optB88-vdW predicts that MoSc2N4 in Fddd has a hole mass (harmonic mean over directions) of 0.940 m_e.

DFT (PBEsol) gives TiNbGe in I4/mmm (on the lattice of TiVGe) a density of states within about 0.2 eV of the Fermi level of 0.460 states/eV per atom.

DFT (PBEsol) predicts that Li2NaF3 in Immm has a lowest optical phonon at the zone centre (negative if imaginary) of 23.13 cm⁻¹, a mean electronic relative permittivity of 1.972 and a long-wavelength refractive index (mean over directions) of 1.405.

HSE06 hybrid DFT gives ScAlN2 in I41/amd (-0.75% biaxial strain in the (001) plane) a calculated smallest direct gap of 2.230 eV.

r2SCAN meta-GGA gives Ge3SiO8 in Pmmm a shear modulus (Hill average) of 162.0 GPa, a Young's modulus (Hill average) of 403.8 GPa, a Poisson's ratio (Hill average) of 0.246, a longitudinal speed of sound in a polycrystal of 9.124 km/s and a transverse speed of sound in a polycrystal of 5.294 km/s.

r2SCAN meta-GGA predicts that Sc3As2S in Immm (5 GPa) has a longest distance from Sc to its first shell of neighbours of 2.660 Å and a change in volume of -4.648 %.

DFT-LDA gives Ag3Au2 in Immm an energy of formation of -0.06 eV/atom.

DFT (PBEsol) gives SnScLa2N in P4/mmm a shear modulus (Hill average) of 43.20 GPa, a Young's modulus (Hill average) of 110.8 GPa, an elastic constant C11 of 154.2 GPa, an elastic constant C12 of 26.31 GPa, an elastic constant C13 of 61.75 GPa and an elastic constant C33 of 161.7 GPa.

HSE06 hybrid DFT predicts that TiZrSi2O8 in I-4m2 has a calculated band gap of 4.23 eV.

r²SCAN+D3(BJ) predicts that CdI2-type tin(IV) selenide ((0001) plane strained biaxially by -1.5%) has a lattice constant a of 3.769 Å, a lattice constant c of 6.299 Å, a density of 5.930 g/cm³, a mean distance to the nearest neighbour of 2.697 Å, a shortest distance from Se to its first shell of neighbours of 2.697 Å and a longest distance from Se to its first shell of neighbours of 2.697 Å. In experiments on unstrained SnSe2 (P-3m1), a = 3.808, c = 6.129 Å (powder X-ray diffraction). In experiments on unstrained SnSe2 (trigonal, P-3m1), the density is 6.01 g/cm³.

r²SCAN+SOC gives In8TaHf3 in I4/mmm a density of states within about 0.4 eV of the Fermi level of 0.544 states/eV per atom and an energy of mixing from HfIn2 and TaIn2 in the P4/mmm structure of 1.234 meV/atom.

non-SCC DFTB (tight binding) gives w-boron nitride (+1.12% [1-100]/[11-20] shear strain) an energy relative to the unstrained cell of 0.772 meV/atom and a shear stress of 3.469 GPa.

HSE06 hybrid DFT gives AuIrSr4 in P4/mmm a calculated band gap of 0.00 eV.

PBEsol+DMFT gives ZnFeRuTa in Imm2 a largest lasting moment of a d shell in the paramagnet of 0.634 μB, a largest instantaneous moment of a d shell of 1.808 μB and a mass enhancement of the quasiparticles of 1.506.

DFT-LDA predicts that Hg4MgSTe4 in I-4m2 (6 GPa) has a lowest optical phonon at the zone centre (negative if imaginary) of -35.30 cm⁻¹.

MGGAC gives TiPtNiZn in I-4m2 (-2.25% uniaxial strain along [100], other dimensions held) a mean Fermi velocity of 1.671 10⁵ m/s.

rigid-ion Morse (force field) gives MgZnO2 in P-6m2 (+2% biaxial strain in the (10-10) plane) a volume of 11.2 Å³/atom.

HSE06 hybrid DFT gives V2CdMgO7 in C2 a calculated band gap of 4.24 eV.

DFT (PBEsol) gives Zr3Nb in Pmm2 (cell parameters taken from HfZr3) a density of states within about 0.2 eV of the Fermi level of 1.553 states/eV per atom, a mean Fermi velocity of 3.176 10⁵ m/s, a Drude plasma energy (mean over directions) of 5.122 eV and a resistivity times mean free path, ρλ (mean over directions) of 7.846 10⁻¹⁶ Ω m².

SevenNet-l3i5+D3(BJ) (machine-learned potential) gives CdSr4S5 in I4/mmm a bulk modulus of 55 GPa.

DFT (PBEsol) gives magnesium selenate (MgSeO4) in I-4 an elastic constant C33 of 16.69 GPa, an elastic constant C44 of 5.54 GPa, a Poisson's ratio (Hill average) of 0.282, a longitudinal speed of sound in a polycrystal of 2.891 km/s, a transverse speed of sound in a polycrystal of 1.592 km/s and an elastic Debye temperature of 200.0 K.

r2SCAN meta-GGA gives zinc blende SiGe in F-43m (+2.25% axial strain in the [110] direction) an energy relative to the unstrained cell of 5.133 meV/atom and a uniaxial stress, positive in tension of 3.384 GPa.

LAK gives BiCa2IO6 in R3 (remark: doubtful: it includes the strain energy of another functional's geometry) an energy of formation of -1.84 eV/atom.

r²SCAN+SOC gives NbPdZn2 in P4/mmm an energy of formation of -0.30 eV/atom.

PET-MAD-S 1.6 (machine-learned potential) gives InGa3NSb3 in P3m1 an energy of formation of 0.10 eV/atom.

r2SCAN meta-GGA predicts that Nb3Ta2CN4 in P3m1 (cell parameters taken from Ta2W3CN4) has a mean distance to the nearest neighbour of 2.188 Å and a mean distance from the Nb site to its 6 nearest neighbours of 2.211 Å.

HSE12 predicts that zinc(II) selenide (ZnSe) in I4/m has a volume of 27.4 Å³/atom. In experiments on ZnSe (F-43m), the volume is 22.76 Å³/atom (diffraction).

DFT-LDA gives tantalum phosphide (TaP) in I41md (remark: without LO-TO splitting) a top optical phonon of 415 cm-1. When it is measured, the highest zone-centre phonon is 410.9 cm⁻¹ (non-centrosymmetric body-centred tetragonal (NbAs type), single crystal, 300 K, polarized micro-Raman).

DFT (PBEsol) predicts that PtNiCu2 in P4/mmm (cell parameters taken from Cu2NiCo) has a mean Fermi velocity of 2.762 10⁵ m/s and a largest spin moment on one atom of 0.000 μB.

r²SCAN+rVV10 predicts that Ni2YMgP2 in P-3m1 has a volume of 15.5 Å³/atom.

DFT (PBEsol) gives InAgSiSe4 in I-4 an elastic Debye temperature of 213.8 K.

SevenNet-l3i5 (machine-learned potential) gives open-framework silicon (Si24) (+0.8% axial strain in the [010] direction) (remark: without LO-TO splitting) a top optical phonon of 436 cm-1. Experimentally, unstrained Si (diamond cubic, Fd-3m) has a highest zone-centre phonon of 520 cm⁻¹ (single crystal, micro-Raman).